{"compound": "brannerite-type V2ZnO6", "system": "uniaxial [001] strain of -1%", "method": "SevenNet-0+D3(BJ) (machine-learned potential)", "volume [Å³/atom]": 11.2, "experiment": "unstrained V2ZnO6 (C2): volume = 11.07 Å³/atom (diffraction)"}